Simulation summary

CuPt-type GaSb₀.₅As₀.₅ was studied in DFT-PBEsol, where its density equals 5.386 g/cm³, its mean distance to the nearest neighbour equals 2.513 Å, its lattice constant a equals 4.175 Å, its lattice constant c equals 20.59 Å and its mean distance from the Sb site to its 4 nearest neighbours equals 2.610 Å. Within rev-vdW-DF2, Pb₄S₂SeTe (Pm) is found to have a density of 7.651 g/cm³, a mean distance to the nearest neighbour of 2.904 Å, a lattice constant b of 4.349 Å, a lattice constant c of 12.60 Å and a β of the conventional cell of 90.09 °. Experimentally, GaInO3 (P63/mmc) has a = 3.31, c = 12.039 Å (diffraction). Within DFT-PBE, GaInO₃ (P6₃/mmc) is found to have a density of 6.429 g/cm³, a mean distance to the nearest neighbour of 2.017 Å, a lattice constant a of 3.369 Å, a lattice constant c of 12.22 Å and a mean distance from the Ga site to its 5 nearest neighbours of 1.963 Å. Within DFT-PBEsol, Zn2SSe (R-3m) is found to have a density of 5.896 g/cm³, a mean distance to the nearest neighbour of 2.554 Å, a lattice constant a of 3.625 Å, a lattice constant c of 35.90 Å and a mean distance from the Zn site to its 6 nearest neighbours of 2.573 Å. Measurements on TaC (fcc, Fm-3m) find a density of 14.5 g/cm³. TaC (P63/mmc) was studied in DFT-r2SCAN, where its density equals 12.30 g/cm³, its mean distance to the nearest neighbour equals 2.132 Å, its lattice constant a equals 3.692 Å, its lattice constant c equals 4.415 Å and its shortest distance from Ta to another atom equals 2.132 Å. Within DFT-PBEsol, HfO₆Si₂ (C222) is found to have a density of 3.598 g/cm³, a mean distance to the nearest neighbour of 1.657 Å, a lattice constant a of 5.189 Å, a lattice constant b of 9.831 Å, a lattice constant c of 5.983 Å and a mean distance from the Hf site to its 4 nearest neighbours of 1.928 Å. Within DFT-PBE, ordered Hf₀.₅Zr₀.₅O₂ (P2₁/c) is found to have a density of 7.168 g/cm³, a mean distance to the nearest neighbour of 2.097 Å, a lattice constant a of 5.861 Å, a lattice constant b of 4.882 Å, a lattice constant c of 5.859 Å and a β of the conventional cell of 112.7 °. Within DFT-PBEsol, In2GaAlN4 (P3m1) (P3m1 order with 30% unlike pairs) is found to have a density of 6.035 g/cm³, a mean distance to the nearest neighbour of 1.983 Å, a lattice constant a of 3.333 Å and a lattice constant c of 21.88 Å. Al₃InMg₂O₈ (Cm) was studied in DFT-PBEsol, where its density equals 4.223 g/cm³, its mean distance to the nearest neighbour equals 1.909 Å, its lattice constant a equals 16.77 Å, its lattice constant b equals 3.176 Å, its lattice constant c equals 5.536 Å and its β of the conventional cell equals 96.66 °. PdFe (R-3m) was studied in DFT-PBEsol, where its density equals 10.11 g/cm³, its mean distance to the nearest neighbour equals 2.647 Å, its lattice constant a equals 2.675 Å, its lattice constant c equals 12.90 Å and its mean distance from the Pd site to its 12 nearest neighbours equals 2.661 Å. Experiment gives CNb (fcc, Fm-3m) a density of 7.8 g/cm³ (pyrolytic deposit). Within DFT-r2SCAN, CNb (P6₃mc) is found to have a density of 6.190 g/cm³, a mean distance to the nearest neighbour of 2.082 Å, a lattice constant a of 3.434 Å, a lattice constant c of 22.05 Å and a mean distance from the Nb site to its 4 nearest neighbours of 2.091 Å. Experimentally, unstrained GaN (zincblende, F-43m) has a density of 6.095 g/cm³. zinc blende GaN ((110) biaxial strain, ε = -2.4%) was studied in DFT-PBEsol, where its density equals 6.328 g/cm³, its mean distance to the nearest neighbour equals 1.918 Å, its shortest distance from Ga to its first shell of neighbours equals 1.918 Å, its longest distance from Ga to its first shell of neighbours equals 1.935 Å and its strain normal to the (110) plane equals 1.491 %. MnTe₂Zn (P3̄m1) was studied in DFT-PBEsol (remark: not the ground state), where its density equals 6.840 g/cm³, its mean distance to the nearest neighbour equals 2.828 Å, its lattice constant a equals 4.030 Å, its lattice constant c equals 6.480 Å and its mean distance from the Zn site to its 8 nearest neighbours equals 2.947 Å. Br₃CuPRb₄ (P6̄m2) was studied in DFT-PBE, where its density equals 2.955 g/cm³, its mean distance to the nearest neighbour equals 3.137 Å, its lattice constant a equals 10.16 Å, its lattice constant c equals 4.253 Å and its mean distance from the P site to its 2 nearest neighbours equals 2.126 Å. ordered Mg₀.₇₅Zn₀.₂₅S (Pm3̄m) ((001) biaxial strain, ε = -2.25%) was studied in DFT-PBEsol, where its density equals 3.366 g/cm³, its mean distance to the nearest neighbour equals 2.512 Å, its shortest distance from Mg to its first shell of neighbours equals 2.512 Å, its longest distance from Mg to its first shell of neighbours equals 2.605 Å and its strain normal to the (001) plane equals 1.394 %. Sc3In2Al3N8 (Cm) (Cm order with 50% unlike pairs) was studied in DFT-PBEsol, where its density equals 5.471 g/cm³, its mean distance to the nearest neighbour equals 2.089 Å, its lattice constant a equals 9.785 Å, its lattice constant b equals 4.447 Å, its lattice constant c equals 8.673 Å and its β of the conventional cell equals 116.3 °. PbTaCSn (R3m) was studied in r²SCAN+rVV10, where its density equals 9.642 g/cm³, its mean distance to the nearest neighbour equals 2.342 Å, its lattice constant a equals 3.362 Å, its lattice constant c equals 27.39 Å and its mean distance from the Ta site to its 3 nearest neighbours equals 2.040 Å. Within rVV10, Au₂CdO₄Sn (P4mm) is found to have a density of 8.770 g/cm³, a mean distance to the nearest neighbour of 2.220 Å, a lattice constant a of 4.307 Å, a lattice constant c of 7.033 Å and a mean distance from the Au site to its 4 nearest neighbours of 2.191 Å. In the lab, As (α, R-3m) shows a density of 5.727 g/cm³ (293 K). As (Pm3̄m) was studied in DFT-PBE, where its density equals 6.081 g/cm³, its mean distance to the nearest neighbour equals 2.735 Å, its lattice constant a equals 2.735 Å and its mean distance from the As site to its 6 nearest neighbours equals 2.735 Å. Cd₂GaIn₃O₈ (R3̄m) was studied in DFT-PBEsol, where its density equals 6.839 g/cm³, its mean distance to the nearest neighbour equals 2.101 Å, its lattice constant a equals 6.457 Å, its lattice constant c equals 15.47 Å and its mean distance from the Ga site to its 6 nearest neighbours equals 2.043 Å. NbReSe₈W₂ (Pmm2) was studied in rev-vdW-DF2, where its density equals 8.510 g/cm³, its mean distance to the nearest neighbour equals 2.540 Å, its lattice constant a equals 3.314 Å, its lattice constant b equals 13.12 Å, its lattice constant c equals 5.738 Å and its mean distance from the Se site to its 3 nearest neighbours equals 2.550 Å. CdOTe₅Zn₅ (P3m1) was studied in DFT-PBEsol, where its density equals 5.787 g/cm³, its mean distance to the nearest neighbour equals 2.483 Å, its lattice constant a equals 4.221 Å, its lattice constant c equals 20.33 Å and its mean distance from the O site to its 4 nearest neighbours equals 2.307 Å. Within DFT-r2SCAN, Si₄Ti₂VZr (Pmm2) is found to have a density of 4.720 g/cm³, a mean distance to the nearest neighbour of 2.558 Å, a lattice constant a of 3.586 Å, a lattice constant b of 7.399 Å, a lattice constant c of 4.644 Å and a mean distance from the V site to its 10 nearest neighbours of 2.706 Å. O₆Pb₂RuSn (C2/m) was studied in DFT-PBEsol, where its density equals 9.402 g/cm³, its mean distance to the nearest neighbour equals 2.110 Å, its lattice constant a equals 9.767 Å, its lattice constant b equals 5.645 Å, its lattice constant c equals 5.748 Å and its β of the conventional cell equals 125.5 °.